How well do first-principles methods describe pyrite-type PtO2?

Bulk modulus. Calculations give 289 GPa with r²SCAN. Experiment gives 314 GPa.